First-principles data

We ran PBE on HfO6Pb4 (R-3c, no. 167) and found that its ΔE_f is -1.57 eV per atom. We ran AM05 on GeMg2O6Sn (R3, no. 146) and found that its ΔE_f is -2.05 eV per atom. We ran PBE on AuBiNiSn (P3m1, no. 156) and found that its ΔE_f is -0.07 eV per atom. When O6Pb2TiZr (P4mm, no. 99) is calculated with RPBE, the ΔE_f is -2.42 eV per atom. When NiAs-type IrSn is calculated with PBE, the ΔE_f is -0.22 eV per atom. We ran LDA on rock-salt BrNa (Fm-3m, no. 225) and found that its ΔE_f is -1.89 eV per atom. When BrNa (Fm-3m) is measured, the formation enthalpy is -361 kJ/mol (compiled standard enthalpy). When InSbSe2Te (R3m, no. 160) is calculated with LDA (remark: doubtful: it includes the strain energy of another functional's geometry), the ΔE_f is -0.27 eV per atom. When VNbCSi (R3m) is calculated with SevenNet-l3i5 (machine-learned potential), the ΔE_f is -0.52 eV per atom. When AlAsInP (P3m1, no. 156) is calculated with PBEsol, the ΔE_f is -0.31 eV per atom. When MgGeO2 (P4mm) is calculated with rev-vdW-DF2, the ΔE_f is -1.84 eV per atom. When Mo2S3Te (P-3m1, no. 164) (5% unlike-species pairs, P3m1 ordering) is calculated with r²SCAN (remark: doubtful: it includes the strain energy of another functional's geometry), the ΔE_f is -0.77 eV per atom. When CuZnCl4 (P-4m2) is calculated with PBE+D3(BJ), the ΔE_f is -0.85 eV per atom. When Sc2PdO3S (P-6m2) is calculated with PBE (remark: doubtful: it includes the strain energy of another functional's geometry), the ΔE_f is -2.00 eV per atom. When IrRu2 (I4/mcm, no. 140) is calculated with PET-OMat-S (machine-learned potential), the ΔE_f is 0.36 eV per atom. We ran PET-OMAD-S (machine-learned potential) on AlN2Y (R3m, no. 160) and found that its ΔE_f is -1.27 eV per atom. We ran PET-OMAD-S (machine-learned potential) on InGaBi2 (P3m1) and found that its ΔE_f is 0.07 eV per atom.